Computed values

Within DFT (LDA), NbTa<sub>5</sub>Ti<sub>2</sub> (I4/mmm, #139) is found to have an electronic density of states near the Fermi level (within about 0.4 eV) of 1.527 states/eV per atom.

A tantalum-for-tungsten substitution (Ta<sub>W</sub>) in AlWO<sub>4</sub> (Cmmm, #65) (substituted fraction x = 1/4) was studied in DFT-PBEsol (remark: doubtful: the cell's symmetry or starting geometry may have kept it from a lower structure), where its ΔE<sub>sub</sub> equals -2.52 eV.

A carbon-for-sulfur substitution (C<sub>S</sub>) (4-fold site) in Nb<sub>3</sub>S<sub>4</sub> (P6<sub>3</sub>/m, #176) (12.5% C substitution) was studied in WC, where its electronic density of states near the Fermi level (within about 0.4 eV) equals 0.429 states/eV per atom.

Within DFT (LDA), TiZrSi<sub>4</sub> (Pmma, #51) (remark: doubtful: it includes the strain energy of another functional's geometry) is found to have an E<sub>form</sub> of -0.67 eV/atom.

A nanosheet of SnZrS<sub>3</sub>Se (Pmn2<sub>1</sub>, #31) (1L nanosheet) was studied in r²SCAN+D3(BJ), where its cleavage energy equals 0.30 J/m2.

A nitrogen-for-oxygen substitution (N<sub>O</sub>) (site 1 of 3) in CrYO<sub>4</sub>F (C2/m, #12) (substituted fraction x = 1/16) was studied in GAM (remark: doubtful: it includes the strain energy of another functional's geometry), where its ΔE<sub>sub</sub> equals 4.40 eV.

A (110) film of Mg2AuAg (about 9 Å thick, with Cu for the outermost Ag) was studied in DFT-HSE06 (remark: doubtful), where its E<sub>vac</sub> − E<sub>F</sub> equals 3.90 eV.

Ag<sub>5</sub>Se (P-62m, #189) was studied in DFT-PBEsol, where its cell length a equals 5.041 angstrom, its c equals 4.708 angstrom, its crystal density equals 9.911 g/cm3, its average nearest-neighbour interatomic distance equals 2.888 angstrom and its smallest interatomic separation equals 2.884 angstrom.

Within DFT-HSE06, KGdS2 (R-3m) is found to have a calculated VBM–CBM gap of 3.05 eV. Measurements on KGdS2 (R-3m) find a band gap of 3.76 eV (doped, band edge in photoluminescence excitation).

A nanosheet of ZrIn<sub>2</sub>I<sub>6</sub> (R-3, #148) (layer count 4) was studied in DFT-r2SCAN, where its ionization energy equals 5.71 eV.

Within SG4, a (001) slab of SnIn<sub>2</sub>O<sub>5</sub> (Cmcm, #63) (5.2-Å-thick slab) is found to have an ionization energy of 5.31 eV.

Within DFT-PBEsol, Ni<sub>2</sub>Nb<sub>3</sub> (I4/mmm, #139) is found to have an E<sub>form</sub> of -0.11 eV/atom.

Within DFT-HSE06, a (001) slab of Ni<sub>3</sub>P (roughly 10 Å in thickness, outermost Ni sites occupied by Cu) is found to have an E<sub>vac</sub> − E<sub>F</sub> of 3.63 eV.

Within DFT (LDA), neutral niobium on the tellurium site (Nb<sub>Te</sub>) (site 1 of 2) in W<sub>3</sub>NbSe<sub>6</sub>Te<sub>2</sub> (P3m1, #156) (pure-element reservoirs, 36-atom supercell) (remark: doubtful: it includes the strain energy of another functional's geometry) is found to have an E<sub>f</sub> of 3.04 eV.

Ta<sub>2</sub>TiHfSi<sub>2</sub> (Fmm2, #42) was studied in PBEsol+DMFT, where its largest screened d-shell local moment in the paramagnetic phase equals 0.128 μ_B, its maximum short-time (τ = 0) d-shell moment equals 1.610 μ_B and its mass enhancement factor equals 1.055.

Within r²SCAN+rVV10, FeInF<sub>3</sub> (Pm-3m, #221) is found to have an electronic density of states near the Fermi level (within about 0.4 eV) of 0.673 states/eV per atom, a spin polarisation of the electronic states near the Fermi level of -99.88 % and a highest spin magnetic moment among all atomic sites of 3.614 μ_B.